Computed values

## beta-NaFeO2-type LiGaSe2
optB88-vdW results
cell length a: 6.933 Å
b-axis lattice constant: 8.274 Å
lattice constant c: 6.638 Å
experiment: a = 6.832, b = 8.237, c = 6.535 Å (diffraction, on the paper's own axes)